compound & space group & case & theory & result & measured \\
\hline
Tl2NpO4 & I4/mmm & - & r2SCAN & highest magnetic moment on any atom 0.91 μB; J_s 0.00 T; energy of the lowest non-ferromagnetic order relative to the ferromagnetic state -11 meV per magnetic atom & - \\
Ba2O5Ti & P212121 & - & HSE06 & calculated VBM–CBM gap 5.74 eV & - \\
Be3Te4Zn & I-42m & - & DD-r2SCANH with spin-orbit coupling & difference between the lowest direct and fundamental band gaps (E_dir − E_g) in DD-r2SCANH 0.00 eV & - \\
B12BeH12 & C2/m & - & HSEsol & calculated VBM–CBM gap 6.97 eV & - \\
N5SrZr4 & C2/m & - & r2SCAN & net magnetization 0.00 Bohr magnetons per atom & - \\
NiO4Se & Cmcm & - & r2SCAN+U+rVV10 & calculated VBM–CBM gap 3.23 eV & - \\
Ta7V7MoO37(TeO3) & Cm & - & r2SCAN & highest Γ-point phonon frequency without LO–TO splitting 1063 cm⁻¹ & - \\
Hf2Si2W & P4/mbm & (111) surface & r2SCAN & E_vac − E_F 4.32 eV & - \\
Ba5I2O9Ru2 & P63/mmc & - & r2SCAN+rVV10 & atomic volume 22.0 Å³/atom & - \\
C3NTi4 & R-3m & - & LDA & crystallographic density D_x 5.26 g/cm^3; energy relative to competing phases 8 meV/atom; D(E_F) 0.19 per eV per atom & - \\
cubic SiSr2 & Fm-3m & start: r²SCAN & G0W0@r2SCAN & lowest direct r2SCAN+G0W0 bandgap 1.00 eV; E_g,dir − E_g (G0W0 on r2SCAN) 0.00 eV & - \\
PoO2 & Fm-3m & - & r2SCAN0 & calculated minimum direct band gap 5.45 eV; crystallographic density D_x 10.16 g/cm^3 & density = 8.9 g/cm³ (cubic, 298 K) \\
Ti2MoSi(PO4)6 & R3 & - & r2SCAN+U+rVV10 & calculated VBM–CBM gap 2.32 eV & - \\
C5Ti3V3 & Cm & - & r2SCAN & crystallographic density D_x 5.19 g/cm^3; energy relative to competing phases 1 meV/atom; E_coh 6.84 eV/atom; D(E_F) 0.45 per eV per atom & - \\
TiCr2 & P4/nmm & - & r2SCAN & atomic volume 14.4 Å³/atom & TiCr2 (P63/mmc): volume = 14.05 Å³/atom (diffraction) \\
As2GeNi6 & P-62m & - & r2SCAN & atomic volume 12.1 Å³/atom & - \\